| crystal | symmetry | system | method | result | measured |
|---|---|---|---|---|---|
| In6TeS12 | R-3, No. 148 | - | PBEsol | volume 22.5 Å³/atom | - |
| Cd2Al2O5 | R3m | - | MACE-MPA-0 (machine-learned potential) | second-order elastic constant C44 26.64 GPa; Poisson's ratio (Voigt–Reuss–Hill average) 0.393; polycrystalline longitudinal sound velocity 5.706 km s⁻¹; isotropic aggregate VS 2.397 km s⁻¹; Debye temperature from elastic constants 351.5 K | - |
| Al2STe2 | Imm2, No. 44 | - | HISS | frequency of the lowest Γ-point optical mode (negative values denote imaginary frequencies) 80.10 cm-1 | - |
| AuRb5I4 | I4/mmm, No. 139 | (001) in-plane biaxial strain of +1% | AM05 | volume 51.3 Å³/atom | - |
| GeSi5 | I-4m2, No. 119 | uniaxially strained by -2.4% along [001], zero transverse strain | Tersoff (force field) | energy relative to the unstrained structure 5.290 meV/atom; stress along the uniaxial loading direction (positive for tension) -3.494 GPa | - |
| AlNiAgHf | P63mc, No. 186 | - | MACE-MPA-0 (machine-learned potential) | frequency of the lowest Γ-point optical mode (negative values denote imaginary frequencies) 74.47 cm-1 | - |
| palmierite-type Nb2Ba3O8 | - | (10-10) in-plane biaxial strain of -2% | PBEsol | volume 16.7 Å³/atom | unstrained Nb2Ba3O8 (R-3m): volume = 17.29 Å³/atom (diffraction) |
| MnY2Mg3 | P4/mmm, No. 123 | - | MACE-MPA-0 (machine-learned potential) | volume 23.9 Å³/atom | - |